First-principles data

Calculations on AuAgBa2P2 (space group #187) (on the lattice of Ba2AgAuAs2) with r2SCAN meta-GGA yield a calculated band-gap energy of 0.00 eV. With DD-r²SCANH+SOC, we obtain for CsRbInGaO4 (space group I-4) (at 6 GPa) a calculated band-gap energy of 5.59 eV. With PET-OMAD-S (machine-learned potential), we obtain for CaCu2Ga3 (space group P6/mmm) a lowest optical phonon frequency at Γ (imaginary shown as negative) of 55.14 1/cm. Calculations on BiRuSe (space group #14) with PBEsol+DMFT yield a maximum long-time d-shell magnetic moment in the paramagnetic phase of 0.000 μB and a largest instantaneous d-electron local moment of 1.448 μB. With PET-OMAD-S (machine-learned potential), we obtain for beryllium sulfide (space group #136) a cell volume per atom of 14.8 Å³ per atom. Calculations on ordered AuCd0.5Zn0.5 (space group #123) with DFT-LDA (remark: doubtful) yield a Fermi-surface average of v_F of 13.15 10⁵ m/s. With HSE06 hybrid DFT, we obtain for Cu2CdSiSSe3 (space group Cm) (-0.8% uniaxial strain along [100]) a cell volume per atom of 21.8 Å³ per atom. With PET-MAD-S 1.6+D3(BJ) (machine-learned potential), we obtain for AuRb2Cs2IBr2 (space group #65) a G_VRH of 6.12 GPa, a VRH-averaged elastic modulus E of 15.55 GPa, a maximum phonon frequency at Γ (simulation cell) of 89.49 1/cm, a mixing energy relative to Cs2Rb2AuBr3 and Cs2Rb2AuI3 in the Cmmm structure of 6.440 meV atom⁻¹, a Poisson's ratio (Voigt–Reuss–Hill average) of 0.270 and a polycrystalline longitudinal elastic wave velocity v_l of 2.163 km/s. Calculations on AlAu (space group #221) (on the lattice of PdAl) with DFT (PBEsol) yield a D(E) averaged from about 0.2 eV below to about 0.2 eV above E_F of 0.278 states/eV per atom and a Fermi-surface average of v_F of 10.98 10⁵ m/s. With DD-PBE0+SOC, we obtain for SnBr2 (space group C2/m) (+0.75% uniaxial strain along [100]) a calculated band-gap energy of 2.66 eV. Experimentally, unstrained SnBr2 (Pnma) has a band gap of 3.4 eV (powder, 300 K, diffuse reflectance). With DFT (PBEsol), we obtain for In3Zn3Ag3Ti2Zr (space group #35) a calculated band-gap energy of 0.00 eV. With DFT (PBEsol), we obtain for ordered In0.6Ga0.2Al0.2P (space group #8) (remark: doubtful) a low-frequency dielectric constant of 13.1. With DFT (PBEsol), we obtain for RhPt5 (space group #189) an enthalpy of formation of 0.07 eV per atom. With HSEsol, we obtain for Al3NAs2 (space group #119) (at 12 GPa) a calculated band-gap energy of 1.31 eV. With DFT (PBEsol), we obtain for MgYZnGa (space group F-43m) a polycrystalline longitudinal elastic wave velocity v_l of 4.653 km/s, a polycrystalline shear wave velocity of 2.661 km/s and a Debye temperature derived from elastic moduli of 327.2 K. Calculations on SnPtBaGe2 (space group #107) with DFT (PBEsol) yield an electrical resistivity at 300 K of 17.7 μΩ-cm. With DFT (PBEsol), we obtain for ordered Mg0.25Cd0.75S (space group #215) (-0.8% biaxial strain in the (001) plane) a calculated band-gap energy of 1.54 eV. Calculations on MgZn3Se3Te (space group Pmm2) (on the lattice of CdZn3Se3Te) with DFT (PBEsol) yield a lowest optical phonon frequency at Γ (imaginary shown as negative) of 47.77 1/cm. With r2SCAN meta-GGA, we obtain for ZnPt2MgBa (space group #119) a calculated band-gap energy of 0.00 eV. Calculations on K2H2Te (space group #15) with r2SCAN meta-GGA (remark: doubtful) yield a CBM effective mass of 0.50 m_0. Calculations on ZnNaCl3 (space group #36) with r²SCAN+D3(BJ) (remark: without LO-TO splitting) yield a highest Γ-point phonon frequency of 332 1/cm. Calculations on VSi2C3 (space group #156) with LAK yield a net spin moment of 0.16 μB per atom. Calculations on sodium gallate (space group #122) with PET-OMAD-S (machine-learned potential) yield a cell volume per atom of 13.0 Å³ per atom. In experiments on NaGaO2 (Pna21), the volume is 13.12 Å³/atom (diffraction). With PET-OMAD-S (machine-learned potential), we obtain for Ga5NP4 (space group #82) a bulk elastic modulus of 93 GPa.